{"compound": "RhNiP", "space_group": "F-43m", "method": "DFT (PBEsol)", "volume per atom [Å^3/atom]": 12.7}
{"compound": "AgGaSTe", "space_group": "Cc", "method": "HSE06 hybrid DFT", "volume per atom [Å^3/atom]": 25.9}
{"compound": "Na2HgBr4", "space_group": "Cmmm", "method": "BEEF-vdW", "volume per atom [Å^3/atom]": 31.0}
{"compound": "Zn5S2Te3", "space_group": "Imm2", "method": "Stillinger-Weber (force field)", "volume per atom [Å^3/atom]": 24.9}
{"compound": "Ba5V4O15", "space_group": "P-3m1", "method": "DFT (PBEsol)", "volume per atom [Å^3/atom]": 12.8}
{"compound": "SiO2", "space_group": "C2221", "system": "under 6 GPa", "method": "BKS (force field)", "volume per atom [Å^3/atom]": 12.5, "measured": "SiO2 (C2221) at ambient pressure: volume 15.08 Å³/atom (diffraction)"}
{"compound": "Ti10CdIn", "space_group": "C2/m", "system": "-1% uniaxial strain along [100]", "method": "r²SCAN+rVV10", "volume per atom [Å^3/atom]": 17.5}
{"compound": "Ni5Li", "space_group": "P4/mmm", "method": "MS1", "volume per atom [Å^3/atom]": 10.8}
{"compound": "Ge4Si3C", "space_group": "Pm", "method": "GFN1-xTB (tight binding)", "remark": "doubtful: it relaxed to a cell whose proportions differ from the given one's by over 8%", "volume per atom [Å^3/atom]": 20.5}
{"compound": "Ga4AlBSb6", "space_group": "P3m1", "method": "PET-MAD-S 1.6 (machine-learned potential)", "volume per atom [Å^3/atom]": 27.1}
{"compound": "In4NPAs2", "space_group": "R3m", "system": "+2% strain applied along the [1-100] axis", "method": "r2SCAN meta-GGA", "volume per atom [Å^3/atom]": 24.5}
{"compound": "BeCdSi2As4", "space_group": "I-4", "method": "DFT-LDA", "volume per atom [Å^3/atom]": 20.6}